First-principles data

At the DFT-PBEsol level, Mg3CdS4 (P-43m, no. 215) (-3% (111) biaxial strain) shows a softest optical mode frequency at q = 0 (negative if unstable) of 71.55 1/cm, an ε_∞ (isotropic average) of 4.597, a zero-frequency electronic refractive index (directional average) of 2.144 and a signed birefringence (n_ε − n_ω) of 0.023.

At the DFT (LDA) level, fluorite-type nickel disilicide (+3% (001) biaxial strain) shows a softest optical mode frequency at q = 0 (negative if unstable) of 295.0 1/cm.

At the DFT-PBE level, Zn4Se3S (Pm-3m, no. 221) shows a softest optical mode frequency at q = 0 (negative if unstable) of -70.93 1/cm.

According to DFT-PBE, cubic perovskite RbZnF3 (Pm-3m) (+1.5% biaxial strain in the (111) plane, other dimensions held) has a softest optical mode frequency at q = 0 (negative if unstable) of 102.7 1/cm, an ε_∞ (isotropic average) of 2.494, a zero-frequency electronic refractive index (directional average) of 1.579 and a signed birefringence (n_ε − n_ω) of -0.002. Experiment gives unstrained RbZnF3 (Pm-3m) a refractive index of 1.508 (powder, at 589 nm, grain immersion).

According to PET-OMAD-S (machine-learned potential), TaNbO5 (Pm, no. 6) has a softest optical mode frequency at q = 0 (negative if unstable) of -151.7 1/cm.

At the SevenNet-l3i5+D3(BJ) (machine-learned potential) level, GaAlP2 (P3m1) (at 0.5 GPa) shows a softest optical mode frequency at q = 0 (negative if unstable) of 95.35 1/cm.

According to DFT-PBE, WMo2Si6 (C222, no. 21) has a softest optical mode frequency at q = 0 (negative if unstable) of 168.0 1/cm.

According to DFT-PBEsol, Mg3SeTe2 (P-6m2) has a softest optical mode frequency at q = 0 (negative if unstable) of 16.24 1/cm.

At the MACE-MPA-0 (machine-learned potential) level, Sc3AlN4 (Pmmm, no. 47) shows a softest optical mode frequency at q = 0 (negative if unstable) of -63.18 1/cm.

At the r2SCAN+rVV10 level, a sheet of CoBr2 (remark: not the ground state; doubtful) shows a softest optical mode frequency at q = 0 (negative if unstable) of 97.49 1/cm.

According to DFT-PBE, ScNbN2O (Cmmm) (+2% uniaxial strain along [010], other dimensions held) has a softest optical mode frequency at q = 0 (negative if unstable) of 72.92 1/cm, an ε_∞ (isotropic average) of 6.441 and a zero-frequency electronic refractive index (directional average) of 2.538.

According to DFT-PBEsol, Sr2GeTiO6 (P-3m1, no. 164) has a softest optical mode frequency at q = 0 (negative if unstable) of -90.36 1/cm.

According to MACE-MPA-0 (machine-learned potential), Hf2V2N3 (R3m, no. 160) has a softest optical mode frequency at q = 0 (negative if unstable) of 75.67 1/cm.

At the MACE-MPA-0 (machine-learned potential) level, TaTi2Si6 (C222) shows a softest optical mode frequency at q = 0 (negative if unstable) of 135.5 1/cm.

According to SevenNet-0 (machine-learned potential), CsTlI3 (Pm-3m, no. 221) has a softest optical mode frequency at q = 0 (negative if unstable) of -30.42 1/cm.

According to DFT-PBEsol, tungsten dinitride (P63/mmc, no. 194) has a softest optical mode frequency at q = 0 (negative if unstable) of 122.8 1/cm, an ε_∞ (isotropic average) of 13.85 and a zero-frequency electronic refractive index (directional average) of 3.722.

According to MACE-MPA-0 (machine-learned potential), Al2AsSb (R3m, no. 160) (-4.5% strain along the [0001] axis, no transverse cell relaxation) has a softest optical mode frequency at q = 0 (negative if unstable) of 54.36 1/cm.

At the PET-OMat-S (machine-learned potential) level, a 2D sheet of Cd2AsI shows a softest optical mode frequency at q = 0 (negative if unstable) of 32.40 1/cm.

According to DFT-PBE, CdInAlO4 (R3m) has a softest optical mode frequency at q = 0 (negative if unstable) of 69.61 1/cm.

According to vdW-DF-cx, Zn2NBr (P3m1, no. 156) has a softest optical mode frequency at q = 0 (negative if unstable) of 78.71 1/cm.

At the AM05 level, KGeI2Br (P4/mmm) shows a softest optical mode frequency at q = 0 (negative if unstable) of -74.79 1/cm.

At the DFT-PBE level, delta′-NbN (P63/mmc) (+3% uniaxial strain along [0001], other dimensions held) shows a softest optical mode frequency at q = 0 (negative if unstable) of 159.7 1/cm.

According to MACE-MPA-0 (machine-learned potential), Ir2NiAgAl8 (C222, no. 21) has a softest optical mode frequency at q = 0 (negative if unstable) of 53.27 1/cm.

At the DFT-PBEsol level, Mg2SSe (P-4m2, no. 115) (-2% (001) biaxial strain) shows a softest optical mode frequency at q = 0 (negative if unstable) of 90.31 1/cm, an ε_∞ (isotropic average) of 4.473, a zero-frequency electronic refractive index (directional average) of 2.115 and a signed birefringence (n_ε − n_ω) of 0.007.

At the DFT-PBE level, gamma titanium monoaluminide shows a softest optical mode frequency at q = 0 (negative if unstable) of 263.0 1/cm.

At the PET-OMAD-S (machine-learned potential) level, zinc-blende gallium monoarsenide (-4.5% strain along the [111] axis, no transverse cell relaxation) shows a softest optical mode frequency at q = 0 (negative if unstable) of 268.8 1/cm.

At the PET-MAD-S 1.6 (machine-learned potential) level, SnSi9 (R3m, no. 160) shows a softest optical mode frequency at q = 0 (negative if unstable) of 56.14 1/cm.

According to DFT-PBEsol, InGaAsSb (P3m1, no. 156) (sheared by +1.5% between the [0001] and [1-100] axes) has a softest optical mode frequency at q = 0 (negative if unstable) of 37.45 1/cm.

At the DFT (LDA) level, hexagonal close-packed nickel shows a softest optical mode frequency at q = 0 (negative if unstable) of 151.6 1/cm.

According to MACE-MPA-0 (machine-learned potential), MgNiO2 (R-3m, no. 166) has a softest optical mode frequency at q = 0 (negative if unstable) of 215.2 1/cm.

According to PET-MAD-S 1.6 (machine-learned potential), elemental silicon (C2/m, no. 12) (+3.6% [100] uniaxial strain) has a softest optical mode frequency at q = 0 (negative if unstable) of 126.0 1/cm.

At the MACE-MPA-0 (machine-learned potential) level, HfZr2NbO8 (I-4, no. 82) shows a softest optical mode frequency at q = 0 (negative if unstable) of 89.55 1/cm.